* HfMoN2 (P-3m1, #164): PBE formation energy -0.83 eV per atom
* CsCl-type rubidium bromide (Pm-3m, #221), +0.75% axial strain in the [110] direction: PBE volume 37.0 Å³ per atom [measured: unstrained RbBr (Fm-3m): volume 40.65 Å³/atom (diffraction)]
* Mg3AlGaO6 (R3m, #160): SevenNet-l3i5 (machine-learned potential) volume 11.1 Å³ per atom
* Hg3S2Se (Cm, #8): vdW-DF2 calculated band gap 0.00 eV
* Hf3Nb2Cr3N8 (Pm), +3% biaxial strain in the (100) plane: PBEsol lattice constant a 5.328 Å, lattice constant b 3.184 Å, lattice constant c 10.10 Å, density 9.757 g/cm³, mean distance to the nearest neighbour 2.115 Å, shortest distance from Cr to its first shell of neighbours 2.046 Å
* Zr6NiZn (Pm-3, #200): PET-OMat-S (machine-learned potential) lowest optical phonon at the zone centre (negative if imaginary) 74.60 cm⁻¹
* SnSTe (P63mc): PBE+D3(BJ) volume 25.7 Å³ per atom
* Sc5In2N7 (I4/mmm, #139), (001) biaxial strain, ε∥ = -2.25%, ε⊥ = 0: PBEsol mean distance to the nearest neighbour 2.203 Å, shortest distance from In to its first shell of neighbours 2.208 Å, longest distance from In to its first shell of neighbours 2.345 Å
* In2PAs (P-4m2): GW (G0W0@PBE) calculated smallest direct gap 0.605 eV
* FeZn5O6 (Cm, #8): MACE-MPA-0 (machine-learned potential) (remark: without LO-TO splitting) highest zone-center phonon frequency 493 cm⁻¹
* Al2Re (P-3m1, #164): r2SCAN density of states within about 0.2 eV of the Fermi level 0.208 states/eV per atom, mean Fermi velocity 8.633 10⁵ m/s
* In2ClBr (Amm2): PBEsol mean electron effective mass 0.20 electron masses
* Ge8Si7C (Cm, #8): GFN1-xTB (tight binding) (remark: doubtful: the gap is so narrow that the bands may be crossed or inverted) calculated smallest direct gap 0.034 eV
* Ti2NiAl3 (Pmm2, #25): MACE-MPA-0 (machine-learned potential) shear modulus (Hill average) 66.33 GPa, Young's modulus (Hill average) 170.2 GPa, Poisson's ratio (Hill average) 0.283, longitudinal speed of sound in a polycrystal 7.089 km/s, transverse speed of sound in a polycrystal 3.901 km/s, elastic Debye temperature 525.5 K
* Hf3NbO8 (Pm-3m, #221), at 3 GPa: PBE (remark: doubtful: the average over energy may be far from the value at the Fermi level itself, and can even change the other way) density of states within about 0.4 eV of the Fermi level 0.327 states/eV per atom
* Si7C (P-43m): PBE volume 17.6 Å³ per atom
* Sr2PbTi3O9 (P4/mmm, #123), -0.5% equibiaxial strain in (001): PET-MAD-S 1.6 (machine-learned potential) volume 11.9 Å³ per atom
* MgSn3O4 (P4mm, #99): optB88-vdW hole mass (harmonic mean over directions) 1.130 m_e
* Cu4S2SeTe (R3m, #160): PBEsol formation energy -0.01 eV per atom
* MgFeF4 (Cmmm), -0.75% uniaxial strain along [001]: PBEsol volume 11.5 Å³ per atom
* In2Ga2PAs3 (R3m, #160): B3LYP calculated band gap 0.84 eV
* K2FeCoSe4 (C2, #5), -2.4% equibiaxial strain in (001): PBEsol density of states within about 0.2 eV of the Fermi level 0.479 states/eV per atom, spin polarisation near the Fermi level 84.32 %, largest spin moment on one atom 2.690 μB
* NbTeF2 (P4/mmm, #123), +2.4% equibiaxial strain in (001): LDA volume 22.1 Å³ per atom
* In2HfGeO7 (Cm, #8), using the In2HfSiO7 cell parameters: PBE calculated band gap 2.67 eV
* GaP (P63/mmc): MS2 volume 16.9 Å³ per atom [measured: GaP (F-43m): volume 20.24 Å³/atom (diffraction)]
* Cu2InAlO4 (C2/m), +0.5% biaxial strain in the (001) plane: PBEsol energy relative to the unstrained cell 0.544 meV/atom, mean in-plane stress, positive in tension 1.481 GPa
* BeCl2 (beryllium chloride) (P-3m1, #164), -0.8% axial strain in the [1-100] direction: PBE+D3(BJ) energy relative to the unstrained cell 0.312 meV/atom, uniaxial stress, positive in tension -0.733 GPa
* InYAl2N4 (P-42m, #111): PBEsol volume 13.3 Å³ per atom
* BaPbSn2O6 (Amm2): r2SCAN volume 14.0 Å³ per atom
* KFe11O17 (R3m): PBE+U largest spin moment on one atom 4.290 μB
* Mn4SiGe3 (R3, #146), +1.5% equibiaxial strain in (11-20): PBE lattice constant c 8.211 Å, density 7.269 g/cm³, mean distance to the nearest neighbour 2.405 Å, shortest distance from Ge to its first shell of neighbours 2.406 Å, longest distance from Ge to its first shell of neighbours 2.981 Å, strain normal to the (11-20) plane -1.042 %
* Ge3Si3N8 (Pm, #6), +3% [100]/[010] shear strain: PET-MAD-S 1.6 (machine-learned potential) energy relative to the unstrained cell 2.587 meV/atom, shear stress 2.486 GPa